Calculated properties

According to r²SCAN+rVV10, monoclinic PdSnSe4 [P21/c] has a crystallographic density Dx of 6.300 g/cc, an average nearest-neighbor distance of 2.521 angstrom, a cell length a of 6.335 angstrom, a unit cell dimension b of 6.324 angstrom, a lattice parameter c of 7.121 angstrom and a β angle of the conventional unit cell of 91.25 deg.
At the r²SCAN level, K2PdS2 [Cmc21] shows a shear modulus (VRH average) of 14.89 GPa, a Hill-averaged Young's modulus of 39.42 GPa, a ν (Hill average) of 0.324, a longitudinal wave speed cL in a polycrystal of 4.149 km/s and a polycrystalline shear wave velocity of 2.119 km/s.
At the r²SCAN level, CuZrN2 [P3m1] shows a K0 of 193 GPa.
At the PET-OMat-S (machine-learned potential) level, tetragonal Fe3B [I-42m] ((001) in-plane biaxial strain of +3%) shows a strain-induced change in total energy of 17.33 meV per atom and an average in-plane stress (σxx + σyy)/2 (tensile > 0) of 9.299 GPa.
At the PBEsol+DMFT level, tetragonal MnIrCoAl [P4/nmm] (under uniaxial strain of +1.6% in the [001] direction) shows a max. long-lived d moment (PM state) of 3.486 Bohr magnetons and a largest instantaneous d-electron local moment of 3.665 Bohr magnetons.
According to r²SCAN, tetragonal HfPd9Ga2 [P4/mmm] has a c33 of 215.3 GPa, a c44 of 88.15 GPa, a ν (Hill average) of 0.353, a longitudinal wave speed cL in a polycrystal of 4.680 km/s, a polycrystalline shear wave velocity of 2.232 km/s and a θD from the mean sound velocity of 302.7 K.
According to HSE06+D3(BJ), orthorhombic H4Hg2N2BrCl [Pmm2] has a computed direct gap Eg,dir of 3.685 eV.
At the HSE06 level, rhombohedral Ba2SrTa2O8 [R-3m] shows an electron band mass of 0.42 m_e.
At the LDA+U level, KRbU2O6 [Fm-3m] (+3% uniaxial strain along [111], other dimensions held) shows a magnetic moment per atom of 0.20 μ_B/atom.
According to r²SCAN, orthorhombic TaCo5 [Cmmm] (ferromagnetic (100) planes stacked antiferromagnetically) has a DOS near EF (about ±0.4 eV) of 1.204 states/eV per atom and a largest local spin magnetic moment μ_spin of 1.191 Bohr magnetons.
According to r²SCAN, SrTiV2O8 [P-3] (on the lattice of SrGeV2O8) (remark: doubtful) has a harmonic mean of the directional hole effective masses of 5.342 m_e.
According to HSE06, Ag4InGa [Cmcm] has a mean atomic volume of 18.4 Å3/atom.
At the MACE-MPA-0 (machine-learned potential) level, tetragonal Sr6AgIn [I4/mmm] (under uniaxial strain of -1.5% in the [110] direction) shows a mean atomic volume of 43.2 Å3/atom.
At the HSE06 level, tetragonal La2Rh4CoAs3 [P-4m2] shows a magnetic moment per atom of 0.22 μ_B/atom.
At the r²SCAN level, MoAs2 [Cmc21] (+2% biaxial strain in the (001) plane) shows a DOS near EF (about ±0.2 eV) of 0.190 states/eV per atom, a strain-induced change in total energy of 12.12 meV per atom and an average in-plane stress (σxx + σyy)/2 (tensile > 0) of 5.653 GPa.
At the PET-OMat-S (machine-learned potential) level, tetragonal AlAu5P [P4/mmm] (remark: without LO-TO splitting) shows a maximum zone-center phonon frequency (no LO-TO splitting) of 207 cm-1.
According to r²SCAN, orthorhombic Ag3PS4 [Pmn21] (under uniaxial strain of -3.6% in the [010] direction, other dimensions fixed) has a harmonic mean of the directional hole effective masses of 1.082 m_e, a strain-induced change in total energy of 7.733 meV per atom and a uniaxial tensile stress (negative in compression) of -3.161 GPa.
At the r²SCAN level, tetragonal MgLi2TiS4 [I-42m] (remark: without LO-TO splitting) shows a maximum zone-center phonon frequency (no LO-TO splitting) of 439 cm-1.
At the r²SCAN level, Ge-III (biaxially strained by +1% in the (001) plane, cell otherwise fixed) shows a computed direct gap Eg,dir of 0.628 eV.
At the r²SCAN level, hexagonal RbTiBr3 [P63/mmc] ((11-20) in-plane biaxial strain of -2.4%) shows a DOS near EF (about ±0.2 eV) of 0.422 states/eV per atom.
According to HSE06, trigonal RbCoGaF6 [P-31c] has a largest local spin magnetic moment μ_spin of 2.773 Bohr magnetons.
At the GW (G0W0 from r²SCAN) level, Mg3CdPbSeTe4 [Cm] (on the lattice of Mg3CdHgSeTe4) shows a computed direct gap Eg,dir of 2.566 eV.
According to MACE-MPA-0 (machine-learned potential), orthorhombic Ba4Ga3Pb [Pmm2] (remark: without LO-TO splitting) has a maximum zone-center phonon frequency (no LO-TO splitting) of 154 cm-1.
At the PBE0-1/3 level, orthorhombic Al4B3As7 [Imm2] shows a computed energy gap of 2.52 eV.
At the r²SCAN level, tetragonal SrTa2O6 [P4/mmm] shows a ΔEf of -3.30 eV per atom.
According to r²SCAN, trigonal Ga2AlAs2Bi [P3m1] (in the Ga2AlAs2Sb lattice) has a c44 of 27.89 GPa, a ν (Hill average) of 0.278, a longitudinal wave speed cL in a polycrystal of 4.467 km/s, a polycrystalline shear wave velocity of 2.478 km/s and a θD from the mean sound velocity of 281.4 K.
According to r²SCAN, perovskite TlMnF3 has a largest local spin magnetic moment μ_spin of 4.577 Bohr magnetons. When it is measured, the ordered moment is 4.9 μB (for Mn, neutron powder diffraction).
At the PBEsol+DMFT level, WIrCoCu [F-43m] (at 6 GPa) shows a max. long-lived d moment (PM state) of 0.631 Bohr magnetons, a largest instantaneous d-electron local moment of 1.526 Bohr magnetons and a quasiparticle mass enhancement of 1.718.
At the LAK level, orthorhombic MgSc3O [Cmmm] shows a DOS near EF (about ±0.2 eV) of 0.547 states/eV per atom.
According to PBEsol, tetragonal Nb5Te4 [I4/m] ((001) in-plane biaxial strain of +0.5%) has a DOS near EF (about ±0.2 eV) of 0.586 states/eV per atom, a strain-induced change in total energy of 0.455 meV per atom and an average in-plane stress (σxx + σyy)/2 (tensile > 0) of 0.866 GPa.
At the rev-vdW-DF2 level, Ga4Al4TeSe7 [P3m1] (+1.5% biaxial strain in the (0001) plane) shows a mean atomic volume of 26.2 Å3/atom.
At the MN12-SX level, rhombohedral KScSeTe [R3m] shows a computed direct gap Eg,dir of 2.485 eV.